Calculated properties

| compound | symmetry | case | functional | remark | result | measured |
|---|---|---|---|---|---|---|
| FeCoSi | Pnma, #62 | - | r²SCAN | - | net spin moment 1.14 Bohr magnetons per atom | - |
| HgInPSe(11-20) surface | R3m, #160 | - | HSE06, as a correction to r2SCAN+rVV10 | - | ionization energy I from DFT-HSE06 5.56 eV; HSE06 electron affinity of the most stable surface 4.83 eV | - |
| Ba₁₇GaCr₁₂S₃₆(011) surface | P1, #1 | - | r²SCAN | may be polar | γ_surf 0.64 J m-2 | - |
| As4Se3S3 | Pmc21 | - | r2SCAN+rVV10 | - | E_f -0.10 eV atom⁻¹ | - |
| Ta₃Ni₄(112) surface | I4/mmm, #139 | without spin polarization | r²SCAN | - | work function Φ 4.16 eV | - |
| Bi₂Ti₂O₇ | Fd-3m, #227 | - | HSE06 | - | atomic volume 12.4 Å3/atom | - |
| As16S17 | P1 | interstitial H | the study of a defect in DD-RSH-CAM (on r2SCAN+rVV10's structures) | - | DD-RSH-CAM acceptor transition level of the defect relative to the valence band maximum 1.61 eV; distance of the deepest charge transition level from the closer band edge, calculated with DD-RSH-CAM 1.41 eV; DD-RSH-CAM donor level of Hi below the conduction band minimum 1.41 eV | - |
| α-Ta₅Si₃(111) surface | I4/mcm, #140 | - | r²SCAN | - | γ_surf 2.52 J m-2 | - |
| Lu₃Co₂Cd | P4/mmm, #123 | - | r²SCAN | - | incompressibility 78 GPa | - |
| Ba₄Ge₂O | P2₁/m, #11 | - | r²SCAN | - | theoretical density 4.84 g/cm^3; energy above the lowest-energy combination of other phases 106 meV/atom; E_coh 3.86 eV atom⁻¹; D(EF) 0.17 per eV per atom | - |
| Gd₃AlO₆ | Cmc2₁, #36 | point defect Naᵢ | r²SCAN | - | ΔV on adding one Na atom 12.8 Å³; net spin moment change of the simulation cell after inserting one sodium atom -0.72 μB | - |
| AgGaGeSe4 | I-4 | - | HSE06 | - | calculated E_gap 2.22 eV | Ag0.5Ga0.5Ge0.5Se2 (alloy, I-42d): band gap = 1.85 eV (optical absorption) |